DFT results

cubic KSF
functional: DFT-r2SCAN
unit-cell edge length a: 8.036 Å
calculated density: 2.819 g/cm3
mean nearest-neighbor separation: 1.954 Å
smallest interatomic separation: 1.696 Å
measured: a = 8.133 Å (299 K, powder X-ray diffractometer), density = 2.668 g/cm³ (hieratite, measured specific gravity)

Lu3NbO7 (space group Cmcm)
functional: DFT-PBE
unit-cell edge length a: 10.37 Å
b lattice parameter: 7.229 Å
unit-cell edge length c: 7.364 Å
calculated density: 8.782 g/cm3
mean nearest-neighbor separation: 2.067 Å
average distance between Nb and its 6 nearest neighbours: 1.969 Å

rhombohedral Ti3Hf2C2N3 (space group R3m), W at the Hf position (site 1 of 2), 1 in 8
functional: DFT-PBEsol
unit-cell edge length a: 3.092 Å
unit-cell edge length c: 37.58 Å
doped-site bond distance d_avg, averaged over the 6 nearest neighbours: 2.196 Å
relative change in mean atomic volume: -0.877 %

TaWMoN3 (space group P3m1)
functional: DFT-PBE
unit-cell edge length a: 2.904 Å
unit-cell edge length c: 8.627 Å

monoclinic Sn2ZnO3 (space group C2/m)
functional: DFT-r2SCAN
unit-cell edge length a: 9.503 Å
b lattice parameter: 5.385 Å
unit-cell edge length c: 8.215 Å
calculated density: 5.983 g/cm3
mean nearest-neighbor separation: 2.107 Å
cell angle beta (conventional cell): 112.1 deg

orthorhombic MgAl3 (space group Cmmm)
functional: DFT-PBEsol
unit-cell edge length a: 5.823 Å
b lattice parameter: 8.181 Å
unit-cell edge length c: 2.940 Å

tetragonal Sr2TiNbO6 (space group P4/mmm), As at the O position (next to 2 Ti), 8.33% As
functional: DFT-PBE
unit-cell edge length a: 5.664 Å
unit-cell edge length c: 4.332 Å
doped-site bond distance d_avg, averaged over the 2 nearest neighbours: 2.369 Å
relative change in mean atomic volume: 8.194 %

tetragonal lithium tetraselenophosphate (space group I-42m), Pb at the Li position (site 2 of 2), 1 in 12
functional: DFT-PBE
unit-cell edge length a: 5.968 Å
unit-cell edge length c: 11.14 Å
doped-site bond distance d_avg, averaged over the 4 nearest neighbours: 2.928 Å
relative change in mean atomic volume: 4.993 %

rhombohedral InGaS3 (space group R3c)
functional: DFT-PBEsol
unit-cell edge length a: 6.362 Å
unit-cell edge length c: 17.03 Å
calculated density: 4.685 g/cm3
mean nearest-neighbor separation: 2.433 Å
smallest interatomic separation: 2.405 Å

cubic ordered InSb0.75P0.25 (space group P-43m), Zn at the In position, 25% Zn
functional: DFT-PBE
unit-cell edge length a: 6.329 Å
doped-site bond distance d_avg, averaged over the 4 nearest neighbours: 2.624 Å
relative change in mean atomic volume: -6.480 %

Mg3Zn5Te8 (space group Pmm2)
functional: DFT-PBEsol
unit-cell edge length a: 4.371 Å
b lattice parameter: 17.53 Å
unit-cell edge length c: 6.239 Å

trigonal TiMoSeTe3 (space group P3m1)
functional: rev-vdW-DF2
unit-cell edge length a: 3.536 Å
unit-cell edge length c: 13.71 Å

trigonal In4TeSe2S (space group P3m1), P at the S position, 1 in 4
functional: PBE+D3(BJ)
unit-cell edge length a: 4.083 Å
unit-cell edge length c: 16.35 Å
doped-site bond distance d_avg, averaged over the 3 nearest neighbours: 2.544 Å
relative change in mean atomic volume: -0.684 %

monoclinic InAl2PAs2 (space group Cm)
functional: DFT-PBE
unit-cell edge length a: 7.109 Å
b lattice parameter: 12.26 Å
unit-cell edge length c: 4.106 Å

rhombohedral InAlO3 (space group R3m)
functional: DFT-r2SCAN
unit-cell edge length a: 3.243 Å
unit-cell edge length c: 17.94 Å

orthorhombic ordered Hf0.25Zr0.75N (space group Pmmm), C at the N position (site 3 of 3), 1 in 16
functional: DFT-PBE
unit-cell edge length a: 3.242 Å
b lattice parameter: 4.586 Å
unit-cell edge length c: 6.501 Å
doped-site bond distance d_avg, averaged over the 6 nearest neighbours: 2.277 Å
relative change in mean atomic volume: 0.482 %

tetragonal RuIn3 (space group P42/mnm)
functional: DFT-PBE
unit-cell edge length a: 7.078 Å
unit-cell edge length c: 7.356 Å
calculated density: 8.030 g/cm3
mean nearest-neighbor separation: 2.692 Å
smallest interatomic separation: 2.677 Å
measured: a = 7.003, c = 7.247 Å (diffraction)

orthorhombic Ti2WMoSi4 (space group Pmm2)
functional: DFT-PBEsol
unit-cell edge length a: 3.043 Å
b lattice parameter: 8.014 Å
unit-cell edge length c: 4.699 Å

tetragonal zirconium(IV) oxide
functional: DFT-PBE
unit-cell edge length a: 3.620 Å
unit-cell edge length c: 5.280 Å
measured: a = 3.596, c = 5.177 Å (diffraction)

tetragonal HfZrSi2O8 (space group I-4m2), Sb at the Si position (site 2 of 2), 16.7% Sb
functional: DFT-PBEsol
unit-cell edge length a: 6.631 Å
unit-cell edge length c: 6.147 Å
doped-site bond distance d_avg, averaged over the 4 nearest neighbours: 1.925 Å
relative change in mean atomic volume: 4.226 %

SnSi2Ge3 (space group P3m1), As substituting for Ge (next to 4 Si), 1 in 12
functional: DFT-PBE
unit-cell edge length a: 4.120 Å
unit-cell edge length c: 10.04 Å
doped-site bond distance d_avg, averaged over the 4 nearest neighbours: 2.522 Å
relative change in mean atomic volume: 0.564 %

Ge2Si3 (space group C2/m)
functional: DFT-PBEsol
unit-cell edge length a: 20.31 Å
b lattice parameter: 3.918 Å
unit-cell edge length c: 5.527 Å
calculated density: 3.601 g/cm3
mean nearest-neighbor separation: 2.370 Å
cell angle beta (conventional cell): 105.8 deg

trigonal RbAu3Se2 (space group P-3m1), Sb at the Se position, 25% Sb
functional: DFT-PBEsol
remark: doubtful
unit-cell edge length a: 5.818 Å
unit-cell edge length c: 5.878 Å
relative change in mean atomic volume: 2.020 %

WTiCAl (space group R3m)
functional: DFT-PBE
unit-cell edge length a: 3.029 Å
unit-cell edge length c: 20.75 Å